Task: estimate the DFT (LDA) result for NiB4O7 (Cmcm).
Answer: maximum site-projected spin moment 1.600 μB

Q: What does DFT (LDA) give for the (10-10) surface of NiGaF6 (R-3) (4.2 Å film)?
A: The maximum site-projected spin moment is 1.944 μB.

Q: What does HISS give for the (11-20) face of BaIrSbO6 (P312) (10.6 Å film)?
A: The maximum site-projected spin moment is 0.602 μB.

Task: estimate the DFT-r2SCAN result for Cr_Zn in ZnGa2O4 (I41/amd) (1 in 4) (remark: doubtful: two programs disagree under PBEsol).
Answer: maximum site-projected spin moment 3.632 μB

Task: estimate the PBEsol+U result for CdNiF4 (Cmmm).
Answer: maximum site-projected spin moment 1.865 μB

Q: What does optPBE-vdW give for Mn_Mg in wolframite-type MgWO4 (P2/c) (1 in 4) (remark: doubtful: differences from other cells or methods may come from unequal k-meshes, smearings or other settings)?
A: The maximum site-projected spin moment is 4.331 μB.

Q: What does BEEF-vdW give for Gd3InO6 (Cmc21)?
A: The maximum site-projected spin moment is 6.759 μB.

Task: estimate the r2SCAN+rVV10 result for CaMn2NAs (Cmcm).
Answer: maximum site-projected spin moment 3.305 μB

Task: estimate the r2SCAN+SOC result for FrRuF6 (R-3m).
Answer: maximum site-projected spin moment 2.177 μB and maximum absolute m_orb over all atomic sites 0.030 μB

Task: estimate the DFT-HSE06 result for CuMnGaSeS2 (P1) (remark: not the ground state).
Answer: maximum site-projected spin moment 4.424 μB

Task: estimate the r2SCAN+rVV10 result for the (10-10) surface of NaTl2CrCl6 (P-3m1) (11.9 Å film).
Answer: maximum site-projected spin moment 2.804 μB

Task: estimate the DFT (LDA) result for TlFeBr4 (Pnna) (remark: not the ground state).
Answer: maximum site-projected spin moment 3.557 μB

Task: estimate the DD-RSH-CAM result for Zn_Bi (site 3 of 3) in Bi3InS6 (Cm) (1 in 9) (remark: doubtful).
Answer: maximum site-projected spin moment 0.096 μB

In the lab, CuCrS2 (R3m) shows an ordered moment of 2.37 μB (for Cr, by neutron diffraction).
Task: estimate the DFT-PBEsol result for CuCrS2 (R3m).
Answer: maximum site-projected spin moment 2.815 μB

Q: What does HSEsol give for CrSeI (Pmmn)?
A: The maximum site-projected spin moment is 3.140 μB.

Task: estimate the DFT-r2SCAN result for Cs2KCrBr6 (Fm-3m).
Answer: maximum site-projected spin moment 2.949 μB

Q: What does DFT-r2SCAN give for neutral V_Ca (6-fold site) in Ca2Rh3AgO8 (R3m) (56-atom cell) (remark: doubtful: the run may have ended in a false, metastable or unconverged electronic or spin state)?
A: The maximum site-projected spin moment is 0.409 μB.

Q: What does r2SCAN+D3(BJ) give for a neutral W vacancy (site 3 of 3) in VW3Se8 (Pmm2) (24-atom cell)?
A: The maximum site-projected spin moment is 0.869 μB.

Task: estimate the HSE12 result for InMnI3 (C2/m) (remark: not the ground state).
Answer: maximum site-projected spin moment 4.589 μB

Task: estimate the DFT-PBEsol result for the (0001) face of FeCo3Ni3 (P63/m) (10.0 Å film).
Answer: maximum site-projected spin moment 2.866 μB

Task: estimate the DFT-r2SCAN result for CoC4N2H8O4 (C2/m).
Answer: maximum site-projected spin moment 2.657 μB

Task: estimate the HISS result for a two-dimensional structure of CaMnCl6 (C2) (2 layers).
Answer: maximum site-projected spin moment 3.367 μB

Q: What does DFT-PBEsol give for the (100) face of Fe3PtNi3 (I4mm) (5.1 Å film)?
A: The maximum site-projected spin moment is 2.893 μB.

Task: estimate the DFT-r2SCAN result for a thin film exposing the (110) face of FePd2Zn (about 8 Å thick, with Ga for the outermost Zn).
Answer: maximum site-projected spin moment 3.312 μB